Computed values

formula	symmetry	system	method	remark	result	lab value
Cu₁₉Ni₂Pd₆Rh	P4mm	-	DFT-PBE	-	magnetization M 0.05 Bohr magnetons per atom	-
FeSi	P63/mmc	started as NiAs type	TPSS	doubtful	magnetization M 0.51 Bohr magnetons per atom	FeSi (phase not stated): saturation moment per atom = 0.1 μB (5 K, disordered alloy, per Fe atom, magnetisation measurements)
SnCSi₆	R3m	+0.5% biaxial strain in the (0001) plane	PW91	-	density of states within about 0.2 eV of the Fermi energy 0.083 states/eV per atom	-
clinoenstatite-type MgGeO₃	-	-	DFT-PBE	-	mean atomic volume 11.3 Å³/atom	volume = 10.88 Å³/atom (293 K, diffraction)
Zn₆S₂Se₃Te	P3m1	+3% shear strain between [0001] and [1-100]	revPBE+D3(BJ)	-	hole effective mass mh* harmonically averaged over directions 0.305 mₑ	-
Ni₃PtGeSi₃	Pm	-	SevenNet-0 (machine-learned potential)	-	incompressibility 154 GPa	-
Cu₂AgGe	Pm	-3% uniaxial strain along [010]	DFT-r2SCAN	-	unit-cell parameter a 4.729 Å; b lattice parameter 4.110 Å; lattice constant c 5.866 Å; crystallographic density Dx 8.966 g/cc; mean nearest-neighbor separation 2.548 Å; d_min(Ge–first shell) 2.484 Å	-
Nb₃Ta₂N₅	C2/m	at 2 GPa	r2SCAN+rVV10	-	density of states within about 0.2 eV of the Fermi energy 0.377 states/eV per atom	-
TaC	P6₃/mmc	-	PET-OMat-S (machine-learned potential)	-	incompressibility 241 GPa	TaC (rock salt, Fm-3m): bulk modulus = 283 GPa (single crystal, from measured single-crystal elastic constants)
Hf3CN2	P2/m	-	DFT-PBEsol	-	density of states within about 0.4 eV of the Fermi energy 0.249 states/eV per atom	-
BiAg₃	Pm3̄m	-	DFT-PBE	doubtful	average vF 10.66 10⁵ m/s	-
BiPb₂	P6/mmm	-	PET-OMAD-S (machine-learned potential)	-	mean atomic volume 30.2 Å³/atom	-
PbSi3C6	R3m	-	SevenNet-0 (machine-learned potential)	doubtful: it includes the strain energy of another functional's geometry	ΔEf 1.00 eV per atom	-
HfGeO₄	Cmmm	+1.5% uniaxial strain along [010]	DFT-PBE	-	total energy per atom referenced to zero strain 3.249 meV atom⁻¹; uniaxial stress (tension positive) 6.445 GPa	-
TaScP₂	P6̄m2	P-6m2 order with 5% unlike pairs	PET-MAD-S 1.6 (machine-learned potential)	-	ΔEf -1.17 eV per atom	-
HgCd₃S₄	P3m1	-	Stillinger-Weber (force field)	-	mean atomic volume 24.9 Å³/atom	-
GaIn₅Sb₆	C2/m	at 0.5 GPa	rSCAN	-	density of states within about 0.4 eV of the Fermi energy 0.511 states/eV per atom	-
GaAlNAs	Pmm2	-3% uniaxial strain along [001]	DFT-PBEsol	-	mean atomic volume 15.9 Å³/atom	-
InAu₂Sb	P2₁/m	-	AM05	doubtful: it includes the strain energy of another functional's geometry	ΔEf -0.09 eV per atom	-
Pb2Cd2SSe3	Pm	-	r2SCAN+rVV10	doubtful: it includes the strain energy of another functional's geometry	ΔEf -0.68 eV per atom	-
TaNbO5	Pmn21	-1.5% biaxial strain in the (001) plane	DFT-PBEsol	-	total energy per atom referenced to zero strain 6.748 meV atom⁻¹; average in-plane normal stress (+ tensile, − compressive) -5.184 GPa	-
SiGe₁₁	P3m1	-	GFN1-xTB (tight binding)	-	incompressibility 70 GPa	-
PbZnSc₂	P4/mmm	-	DFT-PBEsol	-	unit-cell parameter a 3.471 Å; lattice constant c 6.837 Å; crystallographic density Dx 7.306 g/cc; mean nearest-neighbor separation 2.950 Å; d_min(Zn–first shell) 2.905 Å; distance from zinc to the furthest atom in its first coordination sphere 2.905 Å	-
MnP-type PdSi	-	-0.75% biaxial strain in the (001) plane	PET-OMAD-S (machine-learned potential)	-	mean atomic volume 14.4 Å³/atom	unstrained PdSi (Pnma): volume = 14.51 Å³/atom (diffraction)